First-principles data

Crystal, Space group, Functional, Cell volume per atom [Å3/atom], experimental value
Hf2SiO6, P312, DFT-r2SCAN, 10.8, -
TcAs, P213, DFT-r2SCAN, 15.3, -
K2GeO3, Cmc21, DFT-r2SCAN, 18.1, -
RbNbWO6, Imma, DFT-r2SCAN, 15.5, -
K2(ClF4)(HF2), P-1, DFT-HSE06, 17.7, -
AlSbO4, P-421m, r2SCAN+D4, 10.2, -
TaNbO5, Cc, r2SCAN+D4, 11.9, -
YB3O6, C2, DFT-PBEsol, 12.2, -
Ag2CrO4, Pnma, r2SCAN+rVV10, 13.4, volume 13.99 Å³/atom (diffraction)
Ba3SnN, P4/mmm, DFT-r2SCAN, 34.0, -
Y4Pd2CuAu, I4/mmm, DFT-r2SCAN, 21.7, -
Ca2Sn, Pnma, r2SCAN+rVV10, 31.4, -